Calculated properties

crystal, symmetry, system, measured, theory, result
Fe5Co3Pt2, P4/mmm, -, -, PBEsol, length of lattice vector a 2.730 Å; c-axis length 16.05 Å; theoretical density 11.75 g/cm3; ⟨d_NN⟩ 2.485 Å
CdZn4S5, R3m, +2.25% uniaxial strain along [0001], -, PBEsol, length of lattice vector a 3.819 Å; c-axis length 48.66 Å; theoretical density 4.330 g/cm3; ⟨d_NN⟩ 2.354 Å; shortest bond length from Cd to its first coordination sphere 2.480 Å; maximum first-shell bond length around cadmium 2.533 Å
Li1 Na2 S6 Sc3, P2/m, at 5 GPa, -, PBE, length of lattice vector a 6.284 Å; b 3.717 Å; c-axis length 8.998 Å; theoretical density 3.005 g/cm3; ⟨d_NN⟩ 2.520 Å; shortest bond length from Li to its first coordination sphere 2.437 Å
Br4 Cu1 Ga1, -, free-standing 2D crystal, -, PBEsol, length of lattice vector a 3.722 Å; b 6.433 Å; ⟨d_NN⟩ 2.536 Å; thickness between the outermost atoms 3.005 Å; shortest bond length from Br to its first coordination sphere 2.467 Å; maximum first-shell bond length around bromine 2.642 Å
ordered Mg0.5Zn0.5O, P3m1, +2% uniaxial strain along [0001], -, PBEsol, length of lattice vector a 3.245 Å; c-axis length 15.72 Å; theoretical density 4.227 g/cm3; ⟨d_NN⟩ 1.976 Å; shortest bond length from Mg to its first coordination sphere 1.964 Å; maximum first-shell bond length around magnesium 1.996 Å
O6 Pb1 Sr1 Ti2, I-42m, -, -, PBEsol, length of lattice vector a 5.519 Å; c-axis length 7.849 Å; theoretical density 6.760 g/cm3; ⟨d_NN⟩ 2.097 Å
TiNbSi4, Amm2, -, -, PBEsol, length of lattice vector a 3.577 Å; b 3.524 Å; c-axis length 13.58 Å; theoretical density 4.912 g/cm3; ⟨d_NN⟩ 2.502 Å; shortest bond length from Ti to its first coordination sphere 2.565 Å
AgSbSe2, P4/mmm, -0.75% uniaxial strain along [110], "unstrained AgSbSe2 (halite, Fm-3m): density = 6.6 g/cm³", r2SCAN, length of lattice vector a 4.078 Å; c-axis length 5.633 Å; theoretical density 6.872 g/cm3; ⟨d_NN⟩ 2.816 Å; shortest bond length from Ag to its first coordination sphere 2.816 Å; maximum first-shell bond length around silver 2.897 Å
B12 Pb1 Sn1, P4/mmm, at 6 GPa, -, PBE, length of lattice vector a 4.158 Å; c-axis length 8.317 Å; theoretical density 5.261 g/cm3; ⟨d_NN⟩ 1.877 Å
3R-AgNiO2, R-3m, -0.8% uniaxial strain along [11-20], "unstrained AgNiO2 (R-3m): a = 2.939, c = 18.37 Å (diffraction)", PBE, length of lattice vector a 2.967 Å; c-axis length 18.51 Å; theoretical density 7.059 g/cm3; ⟨d_NN⟩ 1.995 Å; shortest bond length from Ni to its first coordination sphere 1.955 Å; maximum first-shell bond length around nickel 1.982 Å
ordered AlP0.75As0.25, Pm, +0.75% biaxial strain in the (100) plane, -, PBEsol, length of lattice vector a 9.539 Å; b 3.935 Å; c-axis length 9.636 Å; theoretical density 2.693 g/cm3; ⟨d_NN⟩ 2.385 Å; shortest bond length from Al to its first coordination sphere 2.368 Å
Ni1 Pd1, R-3m, -, -, PBEsol, length of lattice vector a 2.652 Å; c-axis length 12.52 Å; theoretical density 10.79 g/cm3; ⟨d_NN⟩ 2.588 Å
Bi1 Cu1 Se1 Te1, Pmc21, +2% biaxial strain in the (100) plane, -, PBE, length of lattice vector a 4.202 Å; b 4.457 Å; c-axis length 12.88 Å; theoretical density 6.594 g/cm3; ⟨d_NN⟩ 2.549 Å; shortest bond length from Bi to its first coordination sphere 2.714 Å
Mn1 Te2 Zn1, P-3m1, -, -, PBEsol, length of lattice vector a 4.025 Å; theoretical density 6.906 g/cm3; ⟨d_NN⟩ 2.818 Å; minimum pair distance r_min around Zn sites 2.843 Å
Al3 N8 V3, P-6, -, -, PBEsol, length of lattice vector a 8.023 Å; c-axis length 3.116 Å; theoretical density 3.306 g/cm3; ⟨d_NN⟩ 1.776 Å; shortest bond length from N to its first coordination sphere 1.728 Å; maximum first-shell bond length around nitrogen 1.925 Å
Cd3 Mg2 Te6 Zn1, C222, +0.5% uniaxial strain along [100], -, r2SCAN, length of lattice vector a 6.489 Å; b 19.34 Å; c-axis length 6.423 Å; theoretical density 5.014 g/cm3; ⟨d_NN⟩ 2.753 Å; shortest bond length from Te to its first coordination sphere 2.670 Å